Task: estimate the MACE-MPA-0 (machine-learned potential) result for BaCuBi (I4_1md).
Answer: volume 31.5 Å³ per atom
As measured, BaCuBi (P63/mmc) has a volume of 30.43 Å³/atom (diffraction).

Q: What does r2SCAN give for Se substituting for P (site 3 of 4) in Al8P5As3 (Cm) (1 in 10)?
A: The computed widest gap near the Fermi level is 1.994 eV and the computed gap between filled and empty levels is 0.000 eV.

Q: What does vdW-DF give for NiC2N2S2 (C2/m)?
A: The largest spin moment on one atom is 1.337 μB.
In experiments on it, the ordered moment is 1.75 μB (for Ni, at 1.5 K, by neutron diffraction, on a powder).

Task: estimate the HSE06 result for P substituting for Bi in NiBiTe (P3m1) (1 in 9).
Answer: density of states within about 0.4 eV of the Fermi level 0.329 states/eV per atom

Q: What does BEEF-vdW give for the (100) surface of Ir8Cu (I4/mmm) (4.0 Å film)?
A: The work function is 5.13 eV.

Task: estimate the r2SCAN result for a neutral Au vacancy defect (site 2 of 5) in MgMnAu14 (P4/mmm) (32 atoms/cell).
Answer: mean outward shift of the defect site's first shell of neighbours -0.058 Å and largest shift of a host atom 0.062 Å

Task: estimate the PBEsol result for Sc at the Pt position in L12 FePt3 (1 in every 24 substituted) (remark: not the ground state; doubtful).
Answer: net spin moment of the cell 32.31 μB

Task: estimate the r2SCAN result for a (010)-oriented film of IrRh2In3 (film thickness ~13 Å, {110}-oriented with respect to the parent cubic axes, Ga in place of the outermost In).
Answer: work function 4.78 eV

Q: What does HSE06 give for Na substituting for Cu in 2H-ScCuO2 (P63/mmc) (1 in 8)?
A: The computed widest gap near the Fermi level is 3.621 eV and the computed gap between filled and empty levels is 3.621 eV.
When undoped ScCuO2 (phase not stated) is measured, the band gap is 3.5 eV.

Q: What does HISS give for a β-NaFeO2-type magnesium tin nitride(100) slab (thickness t = 5.9 Å)?
A: The computed band gap is 2.01 eV.
Experiment gives bulk MgSnN2 (alloy, Fm-3m) a band gap of 2.3 eV.

Task: estimate the r2SCAN+SOC result for a neutral Pt vacancy defect in PtAg7 (Fm-3m) (32 atoms/cell).
Answer: density of states within about 0.4 eV of the Fermi level 0.270 states/eV per atom

Task: estimate the LDA result for a neutral N interstitial in Sc4In3AlN8 (Pm) (32-atom cell, from the pure elements) (remark: doubtful: it includes the strain energy of another functional's geometry).
Answer: defect formation energy 1.95 eV

Task: estimate the PBEsol result for the (100) surface of Au2Cu8Ge (C2/m) (12.6 Å film).
Answer: surface energy 1.32 J/m²

Task: estimate the r2SCAN result for Hf substituting for Mg in wolframite-type MgMoO4 (P2/c) (1 in 4).
Answer: lattice constant a 4.735 Å, lattice constant b 5.683 Å, lattice constant c 4.963 Å, mean distance from the doped site to its 6 nearest neighbours 2.088 Å and change in volume per atom 2.226 %

Q: What does MS1 give for MgZr2Sn (I4/mmm)?
A: The density of states within about 0.2 eV of the Fermi level is 0.578 states/eV per atom and the mean Fermi velocity is 4.431 10⁵ m/s.

Task: estimate the PBEsol result for Ba3Pd2Ag7 (R-3m).
Answer: lowest optical phonon at the zone centre (negative if imaginary) 41.72 cm⁻¹

Q: What does rev-vdW-DF2 give for a Sc5MoN6(010) slab (C2/m) (thickness t = 9.3 Å) (remark: doubtful: it includes the strain energy of another functional's geometry)?
A: The surface energy is 2.81 J/m².

Task: estimate the r2SCAN result for LiHg11Se6Te6 (Cm) (closely spaced dopants).
Answer: interaction energy of the pair (negative for attraction) 0.340 eV

Q: What does r2SCAN+D4 give for BaMgAu (P-6m2)?
A: The density of states within about 0.4 eV of the Fermi level is 0.728 states/eV per atom.

Task: estimate the PBEsol result for a RaSrCdSb2(010) slab (Cmc2_1) (thickness t = 9.4 Å).
Answer: surface energy 0.52 J/m²

Q: What does r2SCAN give for Nb2Co2GaSb (I-42d)?
A: The energy of formation is -0.40 eV per atom.

Q: What does SOGGA give for Rh substituting for Pt (next to 4 Cu and 8 Pt) in Pt6CuSb (P4/mmm) (1 in 24) (remark: doubtful: it includes the strain energy of another functional's geometry)?
A: The substitution energy is 0.28 eV.

Task: estimate the PBEsol result for neutral antisite Cu on the Mg sublattice (6-fold site) in Mg2Co3CuO8 (R3m) (28 atoms/cell).
Answer: net spin moment of the cell 1 μB and largest spin moment on one atom 0.444 μB

Task: estimate the PBEsol result for a Sc2InSe(11-20) slab (R-3m) (thickness t = 5.4 Å).
Answer: work function 3.36 eV

Task: estimate the LDA result for neutral antisite Fe on the Pb sublattice in Sr2FePbO6 (P2_1/c) (40-atom cell, μ_i = μ_i(pure element)) (remark: not the ground state; doubtful: it includes the strain energy of another functional's geometry).
Answer: defect formation energy -1.28 eV

Q: What does r2SCAN give for neutral antisite Rh on the Si sublattice in Zr2Rh3Si (R-3m) (24 atoms/cell)?
A: The density of states within about 0.4 eV of the Fermi level is 0.627 states/eV per atom.

Task: estimate the HSE06 result for a Ti2WRu(110) slab (P4/mmm) (thickness t = 10.9 Å) (remark: doubtful: it includes the strain energy of another functional's geometry).
Answer: surface energy 2.96 J/m²

Q: What does PBEsol give for a neutral Pt vacancy defect in CaPt3B (P-6m2) (30-atom cell, μ_i = μ_i(pure element))?
A: The defect formation energy is 2.44 eV.

Q: What does LDA give for a SrMgZn(101) slab (P4/nmm) (thickness t = 7.9 Å)?
A: The density of states within about 0.2 eV of the Fermi level is 0.778 states/eV per atom.

Task: estimate the PBEsol result for a BaSr3Pd(110) slab (Cmc2_1) (thickness t = 7.4 Å).
Answer: mean distance to the nearest neighbour 2.922 Å, distance between the film's outermost nuclei 6.085 Å and shortest distance between two atoms 2.882 Å

Q: What does HSE06 give for a hcp tin(0001) slab (P6_3/mmc) (thickness t = 21.3 Å)?
A: The computed band gap is 0.00 eV.
In the lab, bulk Sn (Fd-3m) shows a band gap of 0 eV (at an unstated temperature).

Q: What does MS-B86bl give for RuSn2 (I4/mcm) (remark: doubtful: it includes the strain energy of another functional's geometry)?
A: The energy of formation is -0.18 eV per atom.